scheelite-type SrMoO4 (space group I41/a); LDA; theoretical energy band gap 3.6 eV
ZrNbSiGe (space group Pmm2, orthorhombic); PBE; theoretical energy band gap 0.0 eV
LaNbO4 (space group P-4m2, tetragonal); PBEsol; theoretical energy band gap 1.4 eV [lab value: LaNbO4 (monoclinic fergusonite, C2/c): band gap = 4.35 eV (powder, UV-vis diffuse reflectance)]
BaPbSn2O6 (space group Imm2, orthorhombic); TASK; theoretical energy band gap 2.6 eV
TiSiO4 (space group F-43m, cubic); GW (G₀W₀@PBEsol); theoretical energy band gap 7.1 eV
Na2S (space group P63/mmc, hexagonal); PBEsol; theoretical energy band gap 1.6 eV
Pb2SnS2Se (space group Imm2, orthorhombic), ε_[100] = +2%, uniaxial; LDA; theoretical energy band gap 0.0 eV
Sn2S3Se, 2D slab; HSE06@PBE; theoretical energy band gap 1.9 eV
Zn3GeSSe2Te (space group Pm, monoclinic); PBE0; theoretical energy band gap 2.2 eV
α-CsPbBr3; GW (G₀W₀@PBE); theoretical energy band gap 2.7 eV
CsCl-type KBr; HSE06@PBE; theoretical energy band gap 5.1 eV [lab value: KBr (phase not stated): band gap = 7.4 eV (single crystal, direct)]
BaMgSTe (space group R3m, rhombohedral); HSE06; theoretical energy band gap 2.5 eV
gamma-CuI (space group F-43m, cubic), (111) in-plane biaxial strain of +1%; GFN1-xTB (tight binding); theoretical energy band gap 2.6 eV [lab value: unstrained CuI (F-43m): band gap = 2.95 eV]
WGe2 (space group I4/mmm, tetragonal), at the lattice parameters of WSi2; PBEsol; theoretical energy band gap 0.0 eV
HgZnS2 (space group P3m1, trigonal), (10-10) in-plane biaxial strain of -1%; TASK; theoretical energy band gap 1.7 eV
NbPF (space group Cmmm, orthorhombic), ε_[010] = -3.6%, uniaxial; PBEsol; theoretical energy band gap 0.0 eV
Ga2SeS (space group P21/m, monoclinic); GW (G₀W₀@PBE); theoretical energy band gap 1.8 eV
In2AlGaO6 (space group R3, rhombohedral), (0001) in-plane biaxial strain of -1%; AM05; theoretical energy band gap 2.2 eV
SnTaMoSe6 (space group P3m1, trigonal); LDA; theoretical energy band gap 0.0 eV
Au2In3Sb (space group R3m), +2% biaxial strain in the (0001) plane, other dimensions held; PBEsol; theoretical energy band gap 0.0 eV
ZrVSiGe (space group Pmm2), at 10 GPa; r2SCAN; theoretical energy band gap 0.0 eV
HgBe3S2Se2 (space group Pmm2, orthorhombic), (010) in-plane biaxial strain of -2%; GW (G₀W₀@PBE); theoretical energy band gap 2.3 eV
HfSnSi2O8 (space group P3, trigonal); PBE; theoretical energy band gap 3.3 eV
Bi2Te2Se, 2D slab; PBEsol; theoretical energy band gap 1.1 eV
Al3As2Sb (space group I-4m2); PBE0; theoretical energy band gap 2.5 eV
ZrFe6Ge6 (space group P6/mmm, hexagonal), opposite spins on successive (0001) layers; r2SCAN; theoretical energy band gap 0.0 eV
pyrite-type PdSe2, ε_[001] = +2.4%, uniaxial; LDA; theoretical energy band gap 0.0 eV [lab value: unstrained PdSe2 (layered pentagonal, Pbca): band gap = 0.5 eV (optical transmission and reflection)]
CsAg3O2 (space group P-3m1), +0.8% biaxial strain in the (0001) plane; HSE06@PBE; theoretical energy band gap 2.6 eV
wurtzite CdS (space group P63mc, hexagonal), ε_[0001] = -2.4%, uniaxial; HSE06@PBE; theoretical energy band gap 2.2 eV [lab value: unstrained CdS (P63mc): band gap = 2.5 eV]
Ga2PAs (space group Pmn21); LDA; theoretical energy band gap 1.1 eV [lab value: GaP0.5As0.5 (alloy, F-43m): band gap = 2.05 eV]
GeSi3 (space group P3m1, trigonal); HSE06; theoretical energy band gap 1.1 eV
SnO2 (space group P3221, trigonal); mBJ; theoretical energy band gap 3.6 eV [lab value: SnO2 (rutile, P42/mnm): band gap = 3.7 eV (0 K)]